{"formula": "SbGa3P3As", "sg": "R3m", "xc": "HSE06", "volume [Å³/atom]": 23}
{"formula": "zinc-blende BeO", "case": "at 8 GPa", "xc": "PET-OMat-S+D3(BJ) (machine-learned potential)", "volume [Å³/atom]": 7, "expt.": "BeO (P63mc) at ambient pressure: volume = 6.90 Å³/atom (diffraction)"}
{"formula": "PbSn4Te5", "sg": "R-3m", "xc": "HISS", "calculated smallest direct gap [eV]": 0.467}
{"formula": "CuFeZn6", "sg": "P4/mmm, tetragonal", "xc": "HSE06", "remark": "not the ground state", "density of states within about 0.2 eV of the Fermi level [states/eV per atom]": 0.251, "spin polarisation near the Fermi level [%]": -29.35, "largest spin moment on one atom [μB]": 2.950}
{"formula": "BrH4INa6", "sg": "C2/m, monoclinic", "xc": "PET-OMat-S (machine-learned potential)", "volume [Å³/atom]": 20}
{"formula": "Br3ClP4Se4", "sg": "Cm, monoclinic", "xc": "rVV10", "volume [Å³/atom]": 25}
{"formula": "10H-SiC", "sg": "P3m1", "case": "+1% uniaxial strain along [0001], other dimensions held", "xc": "r2SCAN", "calculated band gap [eV]": 2.3, "expt.": "unstrained SiC (4H, P63mc): band gap = 3.26 eV (below 5 K)"}
{"formula": "Al5As6In2P", "sg": "R3m, rhombohedral", "xc": "HSE06", "calculated smallest direct gap [eV]": 1.784, "hole mass (harmonic mean over directions) [m_e]": 0.290}
{"formula": "CrF6Y", "sg": "R-3, rhombohedral", "xc": "HSE06", "volume [Å³/atom]": 17}
{"formula": "CInTa3", "sg": "Cmcm, orthorhombic", "xc": "PBEsol", "calculated band gap [eV]": 0.0}
{"formula": "CdMg2Se4Zn", "sg": "P-4m2, tetragonal", "xc": "LDA", "calculated smallest direct gap [eV]": 1.428}
{"formula": "O5Ta2", "sg": "Cmmm, orthorhombic", "case": "at 3 GPa", "xc": "HSE06", "calculated smallest direct gap [eV]": 4.180, "expt.": "O5Ta2 (Amm2) at ambient pressure: band gap = 4.0 eV (powder, diffuse reflectance)"}